Calculations on Sn2F3Br in Cmcm with DFT-PBEsol yield a mean electronic dielectric constant ε∞ of 4.546 and a polarization-averaged long-wavelength refractive index of 2.132.

Calculations on ordered PdNi2Zn2.5Cd0.5 in I4/mmm with DFT-PBEsol yield a D(E) averaged from about 0.4 eV below to about 0.4 eV above EF of 0.362 states/eV per atom, an arithmetic mean of the Voigt and Reuss shear moduli of 56.71 GPa, an aggregate Young's modulus Y (VRH) of 152.4 GPa, a maximum phonon frequency at Γ (simulation cell) of 242.7 1/cm, a mixing energy relative to PdNi2Zn3 and PdNi2Cd3 in the P4/mmm structure of 21.00 meV atom⁻¹ and a VRH Poisson's ratio of 0.344.

Calculations on the potassium zinc fluoride K3ZnF6 in P-1 with PET-MAD-S 1.6 (machine-learned potential) yield a volume per atom of 16.2 Å^3/atom.

Calculations on Hf2Ge in I4/mcm (+1.5% shear strain between [001] and [110]) with DFT-HSE06 yield a calculated electronic band gap of 0.00 eV. Measurements on unstrained Hf2Ge (I4/mcm) find a band gap of 0 eV (metallic, no gap).